Computed values

compound; space group; case; experiment; method; remark; result
TaNbTe8; P422; -; -; GGA-PBEsol; -; "Hill shear modulus 21.32 GPa; E_Hill 54.18 GPa; νH 0.271; longitudinal wave velocity of the polycrystalline aggregate 3.005 km s⁻¹; speed of sound (shear waves, polycrystal) 1.685 km s⁻¹; Debye characteristic temperature from elastic data 182.5 K"
fcc Au (110); -; 4.3 Å thin film; work function 5.37 eV (fcc, (110) face); GGA-PBE; -; vacuum work function 5.07 eV
AlN; -; Ge atom occupying an Al lattice site (Ge(Al)) in a sheet, substituted fraction x = 1/16; -; GGA-PBE; doubtful: the k-mesh, or the interpolation on it, may be too coarse; vacuum work function 2.39 eV
TaNb₂C₃ (010); Immm, orthorhombic; 9.0 Å thin film; -; GGA-PBE; -; "mean nearest-neighbour (NN) spacing 2.141 Å; slab thickness d between the centres of the outermost atoms 6.809 Å; closest atom–atom distance 2.050 Å"
ScTaGaAl; -; film, in (110) orientation,, slab thickness of about 7 Å, surface indexed in the ordered cell; -; GGA-PBEsol; -; "lattice parameter a 4.960 Å; lattice parameter b 5.845 Å; mean nearest-neighbour (NN) spacing 2.720 Å; vertical height h between the lowest and highest atoms 5.145 Å"
ZrGeSi₄O₁₂; C222, orthorhombic; -; -; HSE03; doubtful: it includes the strain energy of another functional's geometry; energy of mixing ΔE_mix (reference states: ZrSi₂O₆ and GeSi₂O₆, both in space group C222) 8.785 meV/atom
C16 Zr₂Ni (101); -; 4.1 Å thin film; -; r²SCAN; doubtful: it includes the strain energy of another functional's geometry; surface energy 1.81 J/m2
HfZr₂Ti₂N₅; Cm, monoclinic; O atom occupying a N lattice site (O(N)) (next to 1 Hf, 1 Ti and 4 Zr), substituted fraction x = 1/15; -; r²SCAN; -; energy of substitution -1.51 eV
alpha-LiGaO₂ (112̄0); R3̄m, rhombohedral; 7.3 Å thin film; -; HSE06@PBE; -; IP 7.13 eV
Pt₅Pd₂NiSi₈; Pm, monoclinic; -; -; MACE-MPA-0 (machine-learned potential); -; "Hill shear modulus 68.12 GPa; E_Hill 180.4 GPa"
ordered WS₀.₂₅Se₁.₇₅; Pm, monoclinic; neutral W vacancy (V(W)) (site 2 of 4), 24-atom simulation cell, with respect to the elemental phases; -; r²SCAN+rVV10; -; defect formation enthalpy ΔHf 4.98 eV
Sr₂CoH₆; Fm3̄m, cubic; -; -; GGA-PBE; -; mean atomic volume 11.4 A^3/atom